DFT results

compound, symmetry, functional, remark, result, expt.
Ca₂CdAs₂, Cmc2₁, r2SCAN+rVV10, -, slope of ω(P) for the highest-energy phonon 8.7 cm-1/GPa; Grueneisen coefficient of the highest-lying vibrational mode 1.58; minimum mode Grüneisen parameter for frequencies at or above 50 cm-1 -0.3; B0 45 GPa, -
In2VO5, Pna21, r2SCAN+U, -, slope of ω(P) for the highest-energy phonon 3.2 cm-1/GPa; Grueneisen coefficient of the highest-lying vibrational mode 0.72; minimum mode Grüneisen parameter for frequencies at or above 50 cm-1 -0.4; B0 182 GPa, -
D024 ZrPd₃, P6₃/mmc, r²SCAN, -, slope of ω(P) for the highest-energy phonon 2.9 cm-1/GPa; Grueneisen coefficient of the highest-lying vibrational mode 2.53; minimum mode Grüneisen parameter for frequencies at or above 50 cm-1 1.6; B0 186 GPa, -
barium zirconium oxide, I4/mcm, r²SCAN, -, slope of ω(P) for the highest-energy phonon 6.8 cm-1/GPa; Grueneisen coefficient of the highest-lying vibrational mode 1.35; B0 160 GPa, -
Y₄RhAl, F4̄3m, r²SCAN, -, slope of ω(P) for the highest-energy phonon 7.7 cm-1/GPa; Grueneisen coefficient of the highest-lying vibrational mode 2.10; minimum mode Grüneisen parameter for frequencies at or above 50 cm-1 0.3; B0 66 GPa, -
trivanadium tetrasulfide, C2/m, r²SCAN, -, slope of ω(P) for the highest-energy phonon 5.7 cm-1/GPa; Grueneisen coefficient of the highest-lying vibrational mode 1.21; minimum mode Grüneisen parameter for frequencies at or above 50 cm-1 0.71; B0 83 GPa, -
FeAlO(PO₄), P2₁/c, r2SCAN+U, -, slope of ω(P) for the highest-energy phonon 2.9 cm-1/GPa; Grueneisen coefficient of the highest-lying vibrational mode 0.22; minimum mode Grüneisen parameter for frequencies at or above 50 cm-1 -3.6; B0 90 GPa, -
RbAsO2, Pbcm, r²SCAN, -, slope of ω(P) for the highest-energy phonon 5.6 cm-1/GPa; Grueneisen coefficient of the highest-lying vibrational mode 0.12; minimum mode Grüneisen parameter for frequencies at or above 50 cm-1 0.07; B0 18 GPa, -
2H-tungsten(IV) sulfide, P6₃/mmc, r2SCAN+rVV10, -, slope of ω(P) for the highest-energy phonon 3.5 cm-1/GPa; Grueneisen coefficient of the highest-lying vibrational mode 0.33; minimum mode Grüneisen parameter for frequencies at or above 50 cm-1 0.15; B0 41 GPa, bulk modulus 61 GPa
yttrium vanadate, I4₁/amd, r²SCAN, -, slope of ω(P) for the highest-energy phonon 5.9 cm-1/GPa; Grueneisen coefficient of the highest-lying vibrational mode 0.88; minimum mode Grüneisen parameter for frequencies at or above 50 cm-1 -9.3; B0 137 GPa, bulk modulus 138 GPa
ScFe₂Si₂, Pbcm, r²SCAN, -, slope of ω(P) for the highest-energy phonon 5.5 cm-1/GPa; Grueneisen coefficient of the highest-lying vibrational mode 1.64; minimum mode Grüneisen parameter for frequencies at or above 50 cm-1 0.9; B0 146 GPa, -
ordered Mg₀.₂Hg₀.₈Se, I4̄m2, r2SCAN+rVV10, -, slope of ω(P) for the highest-energy phonon 6.3 cm-1/GPa; Grueneisen coefficient of the highest-lying vibrational mode 1.14; minimum mode Grüneisen parameter for frequencies at or above 50 cm-1 1.14; B0 53 GPa, -
Cr₃B₄, Immm, r²SCAN, -, slope of ω(P) for the highest-energy phonon 5.0 cm-1/GPa; Grueneisen coefficient of the highest-lying vibrational mode 1.15; B0 213 GPa, -
Y₄C₃, I4̄3d, r²SCAN, -, slope of ω(P) for the highest-energy phonon 3.4 cm-1/GPa; Grueneisen coefficient of the highest-lying vibrational mode 0.52; minimum mode Grüneisen parameter for frequencies at or above 50 cm-1 0.1; B0 82 GPa, -
Sr2Cu2CoO2S2, I4/mmm, r²SCAN, "In frozen waves, with the same functional and other k-points, the mode nearest to the one at 323 cm⁻¹ lies at 338, so that frequency is doubtful", slope of ω(P) for the highest-energy phonon 9.2 cm-1/GPa; Grueneisen coefficient of the highest-lying vibrational mode 1.42; minimum mode Grüneisen parameter for frequencies at or above 50 cm-1 0.69; B0 86 GPa, -
AgInCr₄S₈ thiospinel, -, r²SCAN, -, slope of ω(P) for the highest-energy phonon 6.1 cm-1/GPa; Grueneisen coefficient of the highest-lying vibrational mode 1.40; minimum mode Grüneisen parameter for frequencies at or above 50 cm-1 -0.3; B0 88 GPa, -
HfVGe, P4/nmm, r²SCAN, -, slope of ω(P) for the highest-energy phonon 3.0 cm-1/GPa; Grueneisen coefficient of the highest-lying vibrational mode 1.36; minimum mode Grüneisen parameter for frequencies at or above 50 cm-1 1.2; B0 145 GPa, -
oP10-chromium tetraboride, -, r²SCAN, -, slope of ω(P) for the highest-energy phonon 3.9 cm-1/GPa; Grueneisen coefficient of the highest-lying vibrational mode 1.14; minimum mode Grüneisen parameter for frequencies at or above 50 cm-1 0.47; B0 275 GPa, bulk modulus 232 GPa
La₂MoO₆, I4₁/acd, r²SCAN, -, slope of ω(P) for the highest-energy phonon 2.6 cm-1/GPa; Grueneisen coefficient of the highest-lying vibrational mode 0.30; minimum mode Grüneisen parameter for frequencies at or above 50 cm-1 -0.72; B0 104 GPa, -
Ti7MoN8, Fm-3m, r²SCAN, "In frozen waves, with the same functional and other k-points, the mode nearest to the one at 48i cm⁻¹ lies at 81i, so that frequency is doubtful", slope of ω(P) for the highest-energy phonon 3.3 cm-1/GPa; Grueneisen coefficient of the highest-lying vibrational mode 1.60; minimum mode Grüneisen parameter for frequencies at or above 50 cm-1 1.39; B0 304 GPa, -
ordered Hf₀.₂₅Ti₀.₇₅N, Pm3̄m, r²SCAN, -, slope of ω(P) for the highest-energy phonon 3.8 cm-1/GPa; Grueneisen coefficient of the highest-lying vibrational mode 1.73; minimum mode Grüneisen parameter for frequencies at or above 50 cm-1 1.13; B0 286 GPa, -
Cu₂CdSiS₄, Pmn2₁, r²SCAN, -, slope of ω(P) for the highest-energy phonon 7.2 cm-1/GPa; Grueneisen coefficient of the highest-lying vibrational mode 1.11; minimum mode Grüneisen parameter for frequencies at or above 50 cm-1 -1.6; B0 80 GPa, -
Pd₃In, Pm3̄m, r²SCAN, -, slope of ω(P) for the highest-energy phonon 3.3 cm-1/GPa; Grueneisen coefficient of the highest-lying vibrational mode 2.70; minimum mode Grüneisen parameter for frequencies at or above 50 cm-1 2.7; B0 160 GPa, -
SrAg₂Si₂, I4/mmm, r²SCAN, -, slope of ω(P) for the highest-energy phonon 9.0 cm-1/GPa; Grueneisen coefficient of the highest-lying vibrational mode 1.69; minimum mode Grüneisen parameter for frequencies at or above 50 cm-1 1.48; B0 77 GPa, -
A15 Cr₃Ir, -, r²SCAN, -, slope of ω(P) for the highest-energy phonon 3.0 cm-1/GPa; Grueneisen coefficient of the highest-lying vibrational mode 1.71; minimum mode Grüneisen parameter for frequencies at or above 50 cm-1 1.47; B0 165 GPa, -
Ti₅TaC₆, C2/m, r²SCAN, -, slope of ω(P) for the highest-energy phonon 3.2 cm-1/GPa; Grueneisen coefficient of the highest-lying vibrational mode 1.14; minimum mode Grüneisen parameter for frequencies at or above 50 cm-1 1.14; B0 275 GPa, -
Al₂SnO₅, Cmcm, r²SCAN, -, slope of ω(P) for the highest-energy phonon 6.2 cm-1/GPa; Grueneisen coefficient of the highest-lying vibrational mode 1.31; minimum mode Grüneisen parameter for frequencies at or above 50 cm-1 -2.18; B0 186 GPa, -
YScS3, Pnma, r²SCAN, -, slope of ω(P) for the highest-energy phonon 5.1 cm-1/GPa; Grueneisen coefficient of the highest-lying vibrational mode 1.11; minimum mode Grüneisen parameter for frequencies at or above 50 cm-1 0.35; B0 79 GPa, -
BaZn₂Si₂, I4/mmm, r²SCAN, -, slope of ω(P) for the highest-energy phonon 8.9 cm-1/GPa; Grueneisen coefficient of the highest-lying vibrational mode 1.62; minimum mode Grüneisen parameter for frequencies at or above 50 cm-1 -0.3; B0 67 GPa, -
FeSi₄P₄, P1, r²SCAN, -, slope of ω(P) for the highest-energy phonon 4.2 cm-1/GPa; Grueneisen coefficient of the highest-lying vibrational mode 0.96; minimum mode Grüneisen parameter for frequencies at or above 50 cm-1 0.0; B0 120 GPa, -
Cu₆SnWS₈, F4̄3m, r²SCAN, -, slope of ω(P) for the highest-energy phonon -0.3 cm-1/GPa; Grueneisen coefficient of the highest-lying vibrational mode -0.04; minimum mode Grüneisen parameter for frequencies at or above 50 cm-1 -1.5; B0 63 GPa, -
BaPtGe3, I4mm, r²SCAN, -, slope of ω(P) for the highest-energy phonon 3.7 cm-1/GPa; Grueneisen coefficient of the highest-lying vibrational mode 1.48; minimum mode Grüneisen parameter for frequencies at or above 50 cm-1 1.3; B0 84 GPa, -